Calculated properties

potassium pentafluoroaluminate (K<sub>2</sub>AlF<sub>5</sub>) (P4/mmm, no. 123) by WC => V/N 16 Å³/atom [lab value: volume 16.45 Å³/atom (diffraction)]
In<sub>4</sub>Cu<sub>2</sub>SbAsTe<sub>4</sub> (C222, no. 21) by hybrid DFT (HSE06) => V/N 31 Å³/atom
RhLa<sub>2</sub> (R-3m, no. 166), -2.4% biaxial strain in the (0001) plane by optB88-vdW => V/N 32 Å³/atom
BaSI (Immm) by DFT (PBEsol) => V/N 38 Å³/atom
Nb2AuC (R3m) by hybrid DFT (HSE06) => V/N 15 Å³/atom
GaAsSSe<sub>3</sub> (P1, no. 1) by optB88-vdW => V/N 26 Å³/atom
AlZn<sub>2</sub>Y (R-3m, no. 166) by PET-MAD-S 1.6 (machine-learned potential) => V/N 19 Å³/atom
Sn<sub>3</sub>Ge<sub>2</sub>SiN<sub>8</sub> (R3m, no. 160), at 6 GPa by hybrid DFT (HSE06) => V/N 11 Å³/atom
alpha-tin(II) sulfide by MACE-MPA-0 (machine-learned potential) => V/N 26 Å³/atom [lab value: volume 24.19 Å³/atom (diffraction)]
Al<sub>4</sub>ZnIr<sub>5</sub> (P4/mmm, no. 123) by PET-MAD-S 1.6 (machine-learned potential) => V/N 13 Å³/atom
CdHg2ZnTe3S (Pm) by Stillinger-Weber (force field) => V/N 30 Å³/atom
Al<sub>7</sub>PSb<sub>6</sub> (I-4m2, no. 119) by r²SCAN+SOC => V/N 28 Å³/atom
MgBe5S2Te4 (P3m1), -3% uniaxial strain along [0001] by r²SCAN+SOC => V/N 21 Å³/atom
elpasolite InNaK<sub>2</sub>F<sub>6</sub> by hybrid DFT (HSE06) => V/N 16 Å³/atom
CoFeNbSi (F-43m, no. 216) by DFT (r2SCAN) => V/N 12 Å³/atom
BC8 silicon, +1.5% uniaxial strain along [001] by GFN1-xTB (tight binding) => V/N 20 Å³/atom [lab value: unstrained Si (Ia-3): volume 18.26 Å³/atom (diffraction)]
CaSr<sub>2</sub>BaO<sub>4</sub> (Cmmm, no. 65), -0.8% biaxial strain in the (001) plane by PET-OMat-S (machine-learned potential) => V/N 18 Å³/atom
Hf<sub>5</sub>Te (C2/m, no. 12) by DFT (PBEsol) => V/N 21 Å³/atom
Ti4Ta4SiGe3 (Amm2), +1.2% biaxial strain in the (100) plane by MACE-MPA-0 (machine-learned potential) => V/N 17 Å³/atom
Ge<sub>2</sub>SiC (Pmm2, no. 25), -1.5% biaxial strain in the (001) plane by r²SCAN+D3(BJ)-ATM (remark: doubtful: the k-mesh, or the interpolation on it, may be too coarse) => V/N 15 Å³/atom
Al<sub>2</sub>MgSe<sub>4</sub> (P-42m, no. 111) by DFT (PBEsol) => V/N 25 Å³/atom
ScZrPd6 (P4/mmm) by r²SCAN+SOC => V/N 16 Å³/atom
Cu4CdSrO6 (Pmm2), +2.4% biaxial strain parallel to (001) by DFT (r2SCAN) => V/N 13 Å³/atom
AlIn<sub>3</sub>As<sub>3</sub>N (R3m, no. 160) by PET-MAD-S 1.6 (machine-learned potential) => V/N 23 Å³/atom
OsNb<sub>11</sub> (Immm, no. 71), at 6 GPa by hybrid DFT (HSE06) => V/N 17 Å³/atom
ringwoodite (magnesium orthosilicate) by DFT (r2SCAN) => V/N 9 Å³/atom [lab value: volume 9.36 Å³/atom (diffraction)]
Mg7Se2Te5 (R3m) by hybrid DFT (HSE06) => V/N 32 Å³/atom
bismuth oxyselenide (Bi<sub>2</sub>O<sub>2</sub>Se) (I4/mmm, no. 139) by hybrid DFT (HSE06) => V/N 18 Å³/atom [lab value: volume 18.49 Å³/atom (diffraction)]
GaNi<sub>2</sub>Pd (P4/mmm, no. 123), +1.6% biaxial strain in the (110) plane by PET-OMat-S (machine-learned potential) => V/N 13 Å³/atom
Ga<sub>5</sub>InNPSb<sub>4</sub> (Pmm2, no. 25) by DFT (PBEsol) => V/N 24 Å³/atom
SrNa<sub>2</sub>O<sub>2</sub> (P-3m1, no. 164) by PBEsol+D3(BJ) => V/N 14 Å³/atom
Zn<sub>2</sub>CdMg<sub>2</sub>Se<sub>5</sub> (R3m, no. 160), +0.5% biaxial strain in the (0001) plane by DFT (r2SCAN) => V/N 25 Å³/atom